Simulation summary

Calculations on Pt5InAl4 (P4/mmm) with hybrid DFT (HSE06) yield a calculated band gap of 0.00 eV.
With DFT (r2SCAN), we obtain for MgAgAs-type PtTiGe (biaxially strained by +1.6% in the (001) plane, cell otherwise fixed) (remark: without LO-TO splitting) a highest zone-center phonon of 237 cm-1.
With hybrid DFT (HSE06), we obtain for orthorhombic ordered Ba0.75Sr0.25O (Cmmm, No. 65) a volume of 20.1 Å³/atom.
With DFT (PBEsol), we obtain for rhombohedral In2Al5As4Bi3 (R3m, No. 160) a volume of 28.0 Å³/atom.
With r²SCAN+D3(BJ), we obtain for monoclinic YClBr2 (C2/m, No. 12) (+2.25% (001) biaxial strain) a volume of 35.0 Å³/atom.
With DFT (PBEsol), we obtain for tetragonal HgBa2P2 (I4/mmm, No. 139) a formation energy of -0.82 eV/atom.
Calculations on HfGe (P63/mmc) (started as NiAs type) with PET-OMAD-S (machine-learned potential) yield a formation energy of -0.55 eV/atom.
With PET-OMat-S (machine-learned potential), we obtain for monoclinic CoMn2CrTa2 (C2/m, No. 12) a volume of 13.1 Å³/atom.
With DFT (LDA), we obtain for Bi2S3 (C2/m) (remark: without LO-TO splitting) a highest zone-center phonon of 266 cm-1.
With r²SCAN+D3(BJ), we obtain for trigonal Ga3InTe3Se (P3m1, No. 156) a lattice constant a of 4.059 Å, a lattice constant c of 16.98 Å, a density of 5.386 g/cm³, a mean distance to the nearest neighbour of 2.588 Å, a shortest distance from Se to its first shell of neighbours of 2.652 Å and a longest distance from Se to its first shell of neighbours of 2.652 Å.
With DFT (LDA), we obtain for orthorhombic In3Cu4Au (Pmm2, No. 25) a formation energy of 0.14 eV/atom.
Calculations on monoclinic GaAlIn2N3As (Cm, No. 8) with DFT (r2SCAN) yield a formation energy of -0.30 eV/atom.
With HSE06+D3, we obtain for bcc SF6 (Im-3m, No. 229) (under an applied pressure of 8 GPa) a volume of 10.8 Å³/atom. In the lab, SF6 (C2/m) at ambient pressure shows a volume of 12.64 Å³/atom (diffraction).
Calculations on W2PtNi (Pmm2) with hybrid DFT (HSE06) yield a volume of 14.2 Å³/atom.
With PET-OMat-S (machine-learned potential), we obtain for rhombohedral Al7As5Sb2 (R3m, No. 160) (under an applied pressure of 3 GPa) a volume of 24.2 Å³/atom.
With DFT (r2SCAN), we obtain for In4P3Bi (P-43m) (on the lattice of In4As3Bi) (remark: without LO-TO splitting) a highest zone-center phonon of 261 cm-1.